Simulation summary

Calculations on Sr2SiGeO6 (space group P21) with MACE-MPA-0 (machine-learned potential) yield a V/N of 15.4 Å³/atom.

With SG4, we obtain for AuBa (space group P6_3/mmc, hexagonal) a V/N of 33.3 Å³/atom. Experimentally, AuBa (Pnma) has a volume of 32.83 Å³/atom (diffraction).

Calculations on Al4Si (space group I4/m) with PBEsol yield a V/N of 15.7 Å³/atom.

With LDA, we obtain for ZnPtSrBa (space group R3m, rhombohedral) a V/N of 31.8 Å³/atom.